DFT results

Calculations on BaSrNb₂O₆ (P4/mmm, #123) (+2.25% shear strain between [110] and [001]) with SevenNet-l3i5 (machine-learned potential) yield an E_strained − E_unstrained of 1.199 meV atom⁻¹ and a τ of 1.218 GPa.
Calculations on RhPd (P4/mmm) (-1.2% uniaxial strain along [110]) with MACE-MPA-0 (machine-learned potential) yield a mean atomic volume of 14.7 Å³/atom.
Calculations on Na₂LiScCl₆ (Fm3̄m, #225) with PBE yield a ΔH_f of -1.88 eV/atom.
With LDA, we obtain for Nb6AsP5 (C2) (+3% uniaxial strain along [100]) a computed band gap of 0.00 eV.
With PBE, we obtain for Sc₃Ga₂AlN₆ (Cm, #8) (+1.6% biaxial strain in the (100) plane) a unit cell dimension a of 11.65 Å, a b lattice parameter of 3.429 Å, a lattice constant c of 7.949 Å, a mass per unit volume of 4.096 g/cm3, an avg. NN distance r_NN of 2.002 Å and a d_min(Sc–first shell) of 2.065 Å.
Calculations on ordered In₀.₅Ga₀.₅Sb (P3m1, #156) with PBEsol yield a frequency of the lowest Γ-point optical mode (negative values denote imaginary frequencies) of 31.18 cm^-1.
With PET-MAD-S 1.6 (machine-learned potential), we obtain for ScV₂N₂I (P6̄m2, #187) a frequency of the lowest Γ-point optical mode (negative values denote imaginary frequencies) of 53.74 cm^-1.
Calculations on 3R graphite (carbon) (started as C2/m) with LCBOP (force field) (remark: doubtful: it includes the strain energy of another functional's geometry) yield an energy relative to the diamond cubic phase of -23.82 meV atom⁻¹.
Experiment gives unstrained AlCu (C2/m) a volume of 14.03 Å³/atom (diffraction). With PET-OMAD-S (machine-learned potential), we obtain for AlCu (P4/mmm, #123) (-1% biaxial strain in the (110) plane) (remark: doubtful: it relaxed to a cell whose proportions differ from the given one's by over 8%) a mean atomic volume of 12.8 Å³/atom.
With SevenNet-0 (machine-learned potential), we obtain for PtAgCu₂ (P2/m, #10) (-1% biaxial strain in the (001) plane) a mean atomic volume of 14.4 Å³/atom.
Calculations on Ti₃Ta₂Nb₂N₇ (R3m, #160) (at 12 GPa) with PBE yield a relative change in volume ΔV/V_0 of -3.660 %.
Calculations on zinc-blende GaSb (F-43m) (+0.75% biaxial strain in the (110) plane) with PBEsol yield a frequency of the lowest Γ-point optical mode (negative values denote imaginary frequencies) of 222.2 cm^-1.
With rigid-ion Morse (force field), we obtain for ordered Sn₀.₇₅Si₀.₂₅O₂ (Immm, #71) (Immm order) a mean atomic volume of 11.1 Å³/atom.
Calculations on cesium tellurium iodide (Cs₂TeI₆) (Fm3̄m, #225) with PBEsol yield a computed lowest direct bandgap of 1.511 eV.
With PBE+D3(BJ), we obtain for ordered InTe₀.₅Se₀.₅ (R3m, #160) a frequency of the lowest Γ-point optical mode (negative values denote imaginary frequencies) of 34.38 cm^-1.
Measurements on unstrained AlSb (F-43m) find a band gap of 1.63 eV (300 K, bulk). With PBE0, we obtain for AlSb (F-43m) (on the lattice of GaSb) a computed band gap of 2.37 eV.